Computed values

| Formula | Space group | System | Theory | Result | experiment |
|---|---|---|---|---|---|
| SbAsS3 | Pnn2 | - | r²SCAN+rVV10 | formation energy -0.2 eV/atom | - |
| Li2ZnO2 | Pm | - | r2SCAN | volume 12 Å³/atom | - |
| MnTi3N3 | P4/mmm | double counting: following, kelvin: 600 | PBEsol+DMFT at 600 K, paramagnetic | paramagnet's gap by DMFT 0.0 eV; mass enhancement by DMFT 2.1; electronic heat capacity coefficient γ by DMFT, per formula unit 17.9 mJ/(mol K²); lasting local moment by DMFT 1.3 μB; instantaneous local moment by DMFT 2.34 μB | - |
| Cu2InAlS4 | I-4 | - | HSE06 | calculated least direct gap 2.07 eV | - |
| trigonal Cs3Sb2Cl9 | P-3m1 | - | r²SCAN+rVV10 | volume 32 Å³/atom | Cs3Sb2Cl9 (P321): volume = 33.68 Å³/atom (diffraction) |
| ZrTiAs | I4/mmm | - | r2SCAN | shear modulus 77 GPa; Young's modulus 197 GPa | - |
| CsInF4 | P4/mmm | - | HSE06 | formation energy -2.8 eV/atom | - |
| MnTiN2 | P6_3mc | - | r2SCAN | magnetic moment 0.0 μB/atom | - |
| Li2WCl6 | C2/m | - | r²SCAN+rVV10 | volume 22 Å³/atom | - |
| Zr2IBr2Cl3 | Amm2 | - | r2SCAN | calculated least direct gap 0.49 eV | - |
| NiSeO3 | Pnma | - | r2SCAN | calculated band gap 2.5 eV | - |
| InAlBr4 | I41/a | - | r²SCAN+rVV10 | magnetic moment 0.0 μB/atom | - |
| RbAuTe | Pmma | - | HSE06 with spin-orbit coupling | excess of the least direct gap over the band gap by HSE06 with spin-orbit coupling 0.00 eV; narrowing of HSE06's band gap by spin-orbit coupling 0.13 eV | - |
| MnBe4Al | F-43m | - | r2SCAN | shear modulus 129 GPa; Young's modulus 287 GPa | - |
| Cs5Rb3Ca4Cl16 | Pmc21 | - | r²SCAN+rVV10 | density 2.89 g/cm³; energy above competing phases 34 meV/atom; cohesive energy 3.84 eV/atom | - |
| cubic CsFe2F6 | - | - | PBE | density 3.96 g/cm³; energy above competing phases -53 meV/atom; cohesive energy 4.29 eV/atom; states at Fermi level 0.56 per eV per atom | - |